formula; space group; method; mean atomic volume [A^3/atom]; experiment
LuBa2O3Cl; P4/nmm; r2SCAN; 19.9; -
CuB6S3; R-3; PBE; 12.2; -
AlTaO4; P2/c; PBE; 10.3; AlTaO4 (C2/m): volume 11.73 Å³/atom (diffraction)
MnI2·2H2O; Cm; r2SCAN+rVV10; 18.0; -
Bi2SnBa; P4/mmm; r2SCAN; 33.2; -
Mn2As2O7; C2; r2SCAN+U; 12.7; Mn2As2O7 (C2/m): volume 12.57 Å³/atom (295 K, diffraction)
ScLiRb2Sb2; Pccm; r2SCAN; 34.8; -
FeCsF4; I4_1/a; r2SCAN; 20.5; -
Ir3ScB2; P-62m; PBE; 13.0; -
CrMn2LiO6; R3; PBE; 9.4; -
Tc3WN4Cl8; C2; r2SCAN; 21.0; -
thoreaulite (Ta2SnO6); -; r2SCAN+rVV10; 12.8; Ta2SnO6 (Cc): volume 12.85 Å³/atom (diffraction)
MgNa2Cl4; Pbam; r2SCAN; 22.2; -
YLuCl6; P2_1/c; r2SCAN+rVV10; 27.7; -
K2MnF6; P63mc; PBE; 15.7; -
YbRbI3; Pnma; r2SCAN; 42.2; -
Na5InO4; P-4m2; r2SCAN; 15.3; -
HfZnTeO6; P321; r2SCANh; 11.5; -
MnNiS2; P3m1; r2SCAN; 16.5; -
ScLa3O6; R3; r2SCAN; 15.7; -
CsCl-type CsI; Pm-3m; r2SCAN; 49.0; volume 47.62 Å³/atom (diffraction)
trigonal LaF3; -; r2SCAN; 13.7; volume 13.74 Å³/atom (diffraction)
Sc3Al6Si2; C2/m; PBE; 17.4; -
SnNi3B; Pm-3m; r2SCAN; 11.7; -